Computed values

Crystal	Symmetry	lab value	Theory	Remark	Result
pyrite-type nickel disulphide	-	bulk modulus 109 GPa (vaesite, isothermal, linear P-V fit to 4 GPa, static compression)	rev-vdW-DF2	-	compression modulus 103 GPa
LiBH4 (lithium tetrahydridoborate)	Pnma	-	revPBE	it relaxed far from the starting structure	computed minimum direct band gap 6.76 eV
LiBa4Ta3O12	P63mc	LiBa4Ta3O12 (8H): static permittivity 28 (polycrystal, 298 K)	DFT-PBE	-	static dielectric constant ε0 49
Cs3Bi2I6Cl3	P-3m1	band gap 2.07 eV	r2SCAN+D4	-	computed minimum direct band gap 2.37 eV
xenotime terbium(III) phosphate	-	-	RPBE, under hydrostatic pressure	-	compression modulus 110 GPa
rutile manganous fluoride	P42/mnm	longitudinal speed of sound 5.71 km/s (rutile, polycrystal), transverse speed of sound 2.76 km/s (rutile, polycrystal), Debye temperature 392.4 K (rutile, 293 K, from elastic constants, Hill average of single-crystal constants, pulse ultrasonic)	PBE+D3	D3 may have made this false	longitudinal sound velocity 5.67 km/s; S-wave velocity VS 2.62 km/s; Debye characteristic temperature 360 K
delta-TaN	Fm-3m	TaN (P6/mmm): volume 11.28 Å³/atom (diffraction)	DFT-PBE	-	volume per atom 11 Å³ per atom
kagome Fe3Sn2	-	-	DFT-r2SCAN	-	E_form 0.1 eV per atom